Q: What does r²SCAN give for orthorhombic SnTiPb₂O₆ [Pmm2] (under uniaxial strain of -0.5% in the [100] direction)?
A: The cell volume per atom is 13.2 Å³ per atom.

Task: estimate the LDA result for ZnCdNi4O8 [F-43m].
Answer: cell volume per atom 9.9 Å³ per atom

Q: What does GGA-PBE give for Sn2Si3C5 [Cm]?
A: The cell volume per atom is 12.6 Å³ per atom.

Task: estimate the GGA-PBEsol result for B2NP [R3m].
Answer: cell volume per atom 8.7 Å³ per atom

Q: What does PET-MAD-S 1.6 (machine-learned potential) give for tetragonal ZrBa₂Si₂O₈ [P4bm]?
A: The cell volume per atom is 15.3 Å³ per atom.

Q: What does GGA-PBEsol give for rhombohedral Al₃Cu [R3̄m] (under biaxial strain of +1.5% in the (112̄0) plane)?
A: The cell volume per atom is 15.2 Å³ per atom.

Task: estimate the GGA-PBE result for monoclinic Sn₄Pb₄CuAu [C2] (under biaxial strain of +1% in the (001) plane).
Answer: cell volume per atom 27.7 Å³ per atom

Task: estimate the GGA-PBEsol result for Mn2PtPdNi4 [Pmmm].
Answer: cell volume per atom 12.0 Å³ per atom

Q: What does GGA-PBEsol give for trigonal Ga₃InCu₄O₈ [P3̄m1]?
A: The cell volume per atom is 11.6 Å³ per atom.

Q: What does r²SCAN give for rhombohedral ordered Ge₀.₉Si₀.₁ [R3m] (under biaxial strain of -1.5% in the (0001) plane)?
A: The cell volume per atom is 22.0 Å³ per atom.

Task: estimate the r²SCAN result for wurtzite GaN [P63mc] (at 3 GPa).
Answer: cell volume per atom 11.2 Å³ per atom
Experimentally, GaN (P63mc) at ambient pressure has a volume of 11.52 Å³/atom (diffraction).

Q: What does MACE-MPA-0 (machine-learned potential) give for Cs2MoZnF6 [Fm-3m]?
A: The cell volume per atom is 24.6 Å³ per atom.

Q: What does PET-OMAD-S (machine-learned potential) give for orthorhombic SnSi₂CGe₂ [Imm2] (under biaxial strain of -2.4% in the (010) plane)?
A: The cell volume per atom is 18.3 Å³ per atom.

Q: What does LDA give for PbSiP2 [R3m] (at 1 GPa)?
A: The cell volume per atom is 24.3 Å³ per atom.

Q: What does AM05 give for trigonal Zn₂Hg₂S₃Se [P3m1]?
A: The cell volume per atom is 23.2 Å³ per atom.

Task: estimate the GGA-PBE result for orthorhombic Pb₂SnS₃ [Immm] (under biaxial strain of +4.5% in the (001) plane).
Answer: cell volume per atom 28.1 Å³ per atom

Task: estimate the GGA-PBEsol result for SrTiO3 [P4/mbm].
Answer: cell volume per atom 11.8 Å³ per atom
As measured, SrTiO3 (Pm-3m) has a volume of 11.91 Å³/atom (diffraction).

Task: estimate the GGA-PBE result for M'-YTaO4 [P2/c].
Answer: cell volume per atom 12.6 Å³ per atom
Experimentally, YTaO4 (P2/c) has a volume of 12.21 Å³/atom (diffraction).

Task: estimate the GGA-PBE result for tetragonal TiSnSr₂O₆ [P4/mmm].
Answer: cell volume per atom 13.1 Å³ per atom

Task: estimate the SevenNet-l3i5 (machine-learned potential) result for LiMgZnMn3O8 [R3m] (-0.75% biaxial strain in the (0001) plane).
Answer: cell volume per atom 10.6 Å³ per atom

Task: estimate the GGA-PBE result for MgZnO2 [P3m1] (+3.6% biaxial strain in the (0001) plane).
Answer: cell volume per atom 12.6 Å³ per atom

Q: What does GGA-PBEsol give for AgSb [P63/mmc]?
A: The cell volume per atom is 22.9 Å³ per atom.

Q: What does GGA-PBE give for orthorhombic Ga₈Co₃Lu₂Ca [Immm]?
A: The cell volume per atom is 17.2 Å³ per atom.

Task: estimate the optB88-vdW result for orthorhombic tantalum trialuminide [Cmmm].
Answer: cell volume per atom 16.5 Å³ per atom
Measurements on TaAl3 (I4/mmm) find a volume of 15.75 Å³/atom (293 K, diffraction).